HfZr2TiN4 (Pmm2) by r2SCAN meta-GGA => density of states within about 0.2 eV of the Fermi energy 0.286 states/eV per atom
CrNi4 (I4/m) by HSE06 hybrid DFT => density of states within about 0.2 eV of the Fermi energy 0.645 states/eV per atom, isotropic shear modulus μ (Hill approximation) 91.43 GPa, modulus of elasticity (Hill average) 243.5 GPa, elastic stiffness c11 334.6 GPa, elastic stiffness c12 161.5 GPa, elastic stiffness c13 216.7 GPa
D019 Fe3Sn (P63/mmc), +2.4% biaxial strain in the (0001) plane by SCAN+rVV10 => density of states within about 0.2 eV of the Fermi energy 0.628 states/eV per atom, electron spin polarization in an energy window around EF -36.06 %, maximum local spin moment 2.709 μB, E(ε) − E(0) 14.42 meV per atom, average in-plane stress (tensile positive) 5.221 GPa; vs measured: unstrained Fe3Sn (P63/mmc): ordered moment 2.2 μB (for Fe, saturation magnetisation)
tetragonal TiZr2Si2 (No. 127) by r²SCAN-L => density of states within about 0.2 eV of the Fermi energy 0.983 states/eV per atom
HfZr3C2As2 (P3m1) by HSE06 hybrid DFT => density of states within about 0.2 eV of the Fermi energy 0.396 states/eV per atom
CGe2Si2 (R3m) by optB86b-vdW => density of states within about 0.2 eV of the Fermi energy 0.136 states/eV per atom
SrLaPt2Ga2 (P-3m1) by AM05 => density of states within about 0.2 eV of the Fermi energy 0.600 states/eV per atom
orthorhombic Zr4PdAu (No. 65) by r²SCAN+SOC => density of states within about 0.2 eV of the Fermi energy 0.616 states/eV per atom
tetragonal LaNiRuGe2 (No. 119) by HSE12s => density of states within about 0.2 eV of the Fermi energy 0.294 states/eV per atom, isotropic shear modulus μ (Hill approximation) 79.07 GPa, modulus of elasticity (Hill average) 195.6 GPa, elastic stiffness c11 236.1 GPa, elastic stiffness c12 84.18 GPa, elastic stiffness c13 83.96 GPa
trigonal ordered PtS1.5Te0.5 (No. 156), biaxially strained by +3% in the (0001) plane by rVV10 => density of states within about 0.2 eV of the Fermi energy 0.305 states/eV per atom, E(ε) − E(0) 17.46 meV per atom, average in-plane stress (tensile positive) 4.514 GPa
tetragonal Mg6AlSn (No. 123) by DFT (PBEsol) => density of states within about 0.2 eV of the Fermi energy 0.420 states/eV per atom
cubic CuPbBi (No. 216), external pressure of 3 GPa by r²SCAN+SOC => density of states within about 0.2 eV of the Fermi energy 0.295 states/eV per atom, avg. Fermi velocity vF 5.114 10⁵ m/s